Relaxed structures from a DFT study of interstitial N in ZrO2 (Pca21)

They can include metastable forms and reference structures, such as a clean host or a free molecule. Learned potentials proposed many of the starting structures, and made any amorphous part.

A periodic cell (NO64Zr32, charge -1), relaxed in r2SCAN with forces of up to 0.18 eV/Å left:
97
Lattice="10.5722 0 0 5.2861 -10.1442 0 5.2861 0 -10.1948" pbc="T T T"
Zr 10.729 -3.871 -10.186
Zr 13.202 -6.422 -10.022
O 19.942 -9.911 -8.971
N 11.4 -7.605 -8.98
O 14.639 -9.951 -8.937
O 17.281 -5.254 -8.913
O 12.03 -5.088 -8.879
O 14.647 -4.903 -8.885
O 9.333 -4.847 -8.938
O 12.006 -0.17 -8.939
O 6.693 -0.141 -8.948
O 16.56 -7.955 -8.365
O 5.991 -2.868 -8.375
O 11.293 -2.827 -8.368
O 8.628 -2.163 -8.362
O 13.94 -2.15 -8.385
O 8.639 -7.222 -8.336
O 13.913 -7.242 -8.196
Zr 18.355 -8.945 -7.678
Zr 7.76 -3.872 -7.664
Zr 10.429 -1.171 -7.658
Zr 5.148 -1.134 -7.689
Zr 13.111 -9.016 -7.593
O 11.253 -8.074 -7.602
Zr 10.415 -6.19 -7.607
Zr 15.726 -6.238 -7.632
Zr 13.108 -3.843 -7.622
O 14.469 -9.978 -6.373
O 9.182 -9.938 -6.404
O 6.523 -5.25 -6.358
O 9.16 -4.847 -6.371
O 6.552 -0.247 -6.359
O 11.824 -0.188 -6.402
O 11.832 -5.271 -6.344
O 14.466 -4.866 -6.347
O 4.587 -2.192 -5.857
O 7.257 -7.963 -5.832
O 15.201 -7.238 -5.791
O 7.234 -2.898 -5.814
O 12.51 -2.881 -5.806
O 9.888 -2.188 -5.808
O 9.893 -7.178 -5.688
O 12.642 -8.077 -5.567
Zr 16.035 -8.966 -5.125
Zr 10.768 -8.935 -5.115
Zr 13.405 -6.259 -5.079
Zr 8.099 -6.25 -5.092
Zr 5.456 -3.879 -5.091
Zr 10.742 -3.906 -5.085
Zr 8.095 -1.202 -5.092
Zr 13.406 -1.18 -5.134
O 9.379 -9.974 -3.863
O 11.997 -0.216 -3.875
O 14.646 -9.974 -3.846
O 6.723 -5.266 -3.795
O 12.001 -5.274 -3.799
O 9.356 -4.887 -3.799
O 14.654 -4.894 -3.812
O 6.712 -0.204 -3.813
O 5.979 -7.982 -3.336
O 8.627 -7.268 -3.284
O 13.912 -7.238 -3.258
O 5.988 -2.887 -3.272
O 11.28 -2.91 -3.267
O 3.349 -2.201 -3.294
O 8.629 -2.229 -3.279
O 11.227 -7.985 -3.196
Zr 7.778 -8.989 -2.635
Zr 13.034 -8.937 -2.585
Zr 5.131 -6.282 -2.551
Zr 5.131 -1.186 -2.565
Zr 10.388 -1.223 -2.596
Zr 10.354 -6.264 -2.498
Zr 7.771 -3.93 -2.509
Zr 13.056 -3.9 -2.544
O 9.13 -9.962 -1.299
O 14.387 -10.011 -1.34
O 11.771 -5.279 -1.253
O 3.847 -4.895 -1.271
O 1.24 -0.263 -1.342
O 6.485 -0.187 -1.279
O 6.45 -5.269 -1.22
O 9.109 -4.905 -1.238
O 7.169 -7.946 -0.961
O 4.482 -7.332 -0.855
O 12.477 -7.952 -0.718
O 1.931 -2.906 -0.712
O 7.2 -2.859 -0.741
O 4.56 -2.183 -0.733
O 9.857 -2.2 -0.735
O 9.78 -7.272 -0.639
Zr 5.428 -9.025 -0.183
Zr 10.727 -8.957 -0.022
Zr 13.385 -6.258 -0.006
Zr 10.691 -3.921 -0.002
Zr 2.794 -1.192 -0.022
Zr 8.073 -1.179 -0.026

A periodic cell (NO64Zr32, atomic moments summing to 0.7 μB), relaxed in r2SCAN with forces of up to 0.24 eV/Å left:
97
Lattice="10.5722 0 0 5.2861 -10.1442 0 5.2861 0 -10.1948" pbc="T T T"
Zr 18.673 -6.269 -10.184
O 19.941 -9.918 -8.984
O 6.714 -0.062 -8.958
O 14.668 -9.974 -8.918
N 10.987 -7.628 -8.885
O 17.262 -5.257 -8.919
O 12.022 -5.198 -8.892
O 14.643 -4.892 -8.913
O 9.316 -4.826 -8.923
O 12.008 -0.191 -8.934
O 16.536 -7.972 -8.359
O 13.846 -7.277 -8.35
O 11.283 -2.883 -8.364
O 5.999 -2.839 -8.396
O 13.933 -2.159 -8.377
O 8.573 -7.191 -8.27
O 8.62 -2.146 -8.328
Zr 18.339 -8.949 -7.668
Zr 15.694 -6.253 -7.654
Zr 7.734 -3.867 -7.666
Zr 5.143 -1.125 -7.688
Zr 13.178 -9.034 -7.588
O 11.279 -8.016 -7.614
Zr 13.088 -3.867 -7.642
Zr 10.451 -1.202 -7.65
Zr 10.358 -6.111 -7.532
O 14.497 -9.988 -6.362
O 9.193 -9.918 -6.405
O 6.494 -5.257 -6.377
O 14.446 -4.881 -6.368
O 6.568 -0.244 -6.378
O 11.831 -0.184 -6.395
O 11.82 -5.238 -6.33
O 9.126 -4.819 -6.345
O 4.592 -2.178 -5.858
O 7.245 -7.969 -5.799
O 15.173 -7.267 -5.835
O 7.223 -2.903 -5.807
O 12.518 -2.867 -5.815
O 9.895 -2.181 -5.789
O 9.884 -7.159 -5.651
O 12.637 -8.066 -5.618
Zr 16.045 -8.968 -5.105
Zr 10.773 -8.936 -5.128
Zr 8.077 -6.253 -5.08
Zr 13.393 -6.262 -5.085
Zr 5.444 -3.88 -5.105
Zr 10.75 -3.878 -5.061
Zr 8.091 -1.208 -5.098
Zr 13.412 -1.175 -5.13
O 12.003 -0.21 -3.863
O 9.373 -9.952 -3.849
O 14.638 -9.968 -3.844
O 6.701 -5.264 -3.812
O 12.004 -5.274 -3.799
O 9.349 -4.872 -3.799
O 14.641 -4.888 -3.821
O 6.703 -0.204 -3.826
O 5.984 -7.994 -3.273
O 13.919 -7.248 -3.274
O 5.991 -2.89 -3.269
O 3.357 -2.196 -3.288
O 8.634 -2.218 -3.283
O 11.249 -7.986 -3.22
O 8.608 -7.242 -3.233
O 11.294 -2.917 -3.248
Zr 7.794 -8.981 -2.595
Zr 13.04 -8.95 -2.587
Zr 5.113 -6.276 -2.558
Zr 5.128 -1.186 -2.561
Zr 10.4 -1.224 -2.611
Zr 10.397 -6.262 -2.544
Zr 7.76 -3.91 -2.546
Zr 13.075 -3.901 -2.537
O 9.155 -9.962 -1.279
O 14.409 -10.021 -1.348
O 6.492 -5.287 -1.253
O 11.793 -5.279 -1.262
O 3.874 -4.907 -1.265
O 9.132 -4.897 -1.258
O 1.268 -0.292 -1.349
O 6.505 -0.198 -1.282
O 7.215 -7.982 -0.803
O 4.498 -7.34 -0.846
O 12.508 -7.974 -0.7
O 9.851 -7.258 -0.691
O 1.962 -2.916 -0.694
O 7.217 -2.892 -0.728
O 4.577 -2.194 -0.718
O 9.872 -2.196 -0.738
Zr 5.425 -9.07 -0.237
Zr 10.739 -8.965 -0.022
Zr 8.052 -6.283 -0.002
Zr 5.453 -3.899 -0.001
Zr 10.73 -3.901 -0.013
Zr 2.814 -1.195 -0.003
Zr 8.082 -1.197 -0.024
